Simulation summary

| formula | space group | case | observed | method | remark | result |
|---|---|---|---|---|---|---|
| trirutile magnesium ditantalate | - | - | refractive index 2.18 (along c, direct focusing in a polarizing microscope) | an independent-particle absorption spectrum (r2SCAN, shifted to HSE06's gap) | - | calculated height of the onset of absorption above the band gap 0.58 eV; birefringence at 589 nm 0.091; refractive index at 589 nm 2.15 |
| A-site-ordered perovskite BiCu<sub>3</sub>Mn<sub>4</sub>O<sub>12</sub> | - | - | - | DFT-r2SCAN | - | largest atomic moment 2.73 μB; magnetisation 0.60 T; size of the spin polarisation at Fermi level 100 %; lead of parallel spins over the best other order -74 meV per magnetic atom |
| Nd6 O12 Ta1 | #2 | - | - | DFT-r2SCAN | 4f moments left out | largest atomic moment 0.43 μB |
| WMoB | Fmmm | (113) surface | - | DFT-PBEsol | - | work function 4.83 eV |
| Y3CBi | Cmmm | - | - | DFT-r2SCAN | - | net moment 0.00 μB per atom |
| LiSrVF6 | P-31c | - | - | Meep, on r2SCAN with the gap of HSE06 | - | wire-grid extinction ratio at 365 nm 0.0 dB; wire-grid transmittance at 365 nm 97 % |
| Ba2 Br1 Fe1 O3 | #129 | - | - | r2SCAN+U+rVV10 | - | density 5.85 g/cm³; energy above competing phases -5 meV/atom |
| In11 S16 | #115 | - | - | r2SCAN+rVV10 | - | bulk modulus 57 GPa |